Calculated properties

r²SCANh gives As4 Ge2 Hg1 Mg1 (#82) a theoretical band-gap energy of 0.8 eV.
HISS gives N1 Ti1 Zr2 (#71) a theoretical band-gap energy of 0.0 eV.
MS0 gives Ba1 Lu4 O8 Pb1 (#38) (-3% biaxial strain in the (001) plane) a theoretical band-gap energy of 3.0 eV.
PBE0-1/3 gives C-type lutetium pyrosilicate (at 16 GPa) a theoretical band-gap energy of 8.3 eV. Experimentally, Lu2Si2O7 (C2/m) at ambient pressure has an optical gap of 7.15 eV (10 K, exciton peak in synchrotron VUV luminescence excitation).